Simulation summary

With a learned potential, at 300 K with vibrations, on a structure that the potential relaxed and DFT didn't, we obtain for Dy2Pd3PbBi in R3m a volume at 300 K with vibrations by a learned potential of 21.82 Å³ per atom.

As measured, Pt3In7 (Im-3m) has a volume of 20.95 Å³/atom (293 K, diffraction). With a learned potential, at 300 K with vibrations, on a structure that the potential relaxed and DFT didn't, we obtain for Pt3In7 in Im-3m a volume at 300 K with vibrations by a learned potential of 21.01 Å³ per atom.

With a learned potential, at 300 K with vibrations, on a structure that the potential relaxed and DFT didn't, we obtain for La2Rh3Ge4 in Cmcm a volume at 300 K with vibrations by a learned potential of 19.29 Å³ per atom.

Calculations on Zr3C2 in Fddd with a learned potential, at 300 K with vibrations, on a structure that the potential relaxed and DFT didn't yield a volume at 300 K with vibrations by a learned potential of 15.50 Å³ per atom.

Calculations on BaAg2Cu2S3 in Cmcm with a learned potential, at 300 K with vibrations, on a structure that the potential relaxed and DFT didn't yield a volume at 300 K with vibrations by a learned potential of 19.88 Å³ per atom.

With a learned potential, at 300 K with vibrations, on a structure that the potential relaxed and DFT didn't, we obtain for Pd7Ga3 in C2/m a volume at 300 K with vibrations by a learned potential of 14.48 Å³ per atom.

With a learned potential, at 300 K with vibrations, on a structure that the potential relaxed and DFT didn't, we obtain for Ba4Sn3 in I-43d a volume at 300 K with vibrations by a learned potential of 41.22 Å³ per atom.

Calculations on BaPt4Sn12 in Im-3 with a learned potential, at 300 K with vibrations, on a structure that the potential relaxed and DFT didn't yield a volume at 300 K with vibrations by a learned potential of 24.66 Å³ per atom.

With a learned potential, at 300 K with vibrations, on a structure that the potential relaxed and DFT didn't, we obtain for YGe in Pnma a volume at 300 K with vibrations by a learned potential of 25.15 Å³ per atom.

With a learned potential, at 300 K with vibrations, on a structure that the potential relaxed and DFT didn't, we obtain for HoPd2Ge in Pnma a volume at 300 K with vibrations by a learned potential of 17.91 Å³ per atom.

Calculations on HoCoPd8 in P4/m with a learned potential, at 300 K with vibrations, on a structure that the potential relaxed and DFT didn't yield a volume at 300 K with vibrations by a learned potential of 15.45 Å³ per atom.

Calculations on LuCrC2 in Pnma with a learned potential, at 300 K with vibrations, on a structure that the potential relaxed and DFT didn't yield a volume at 300 K with vibrations by a learned potential of 11.26 Å³ per atom.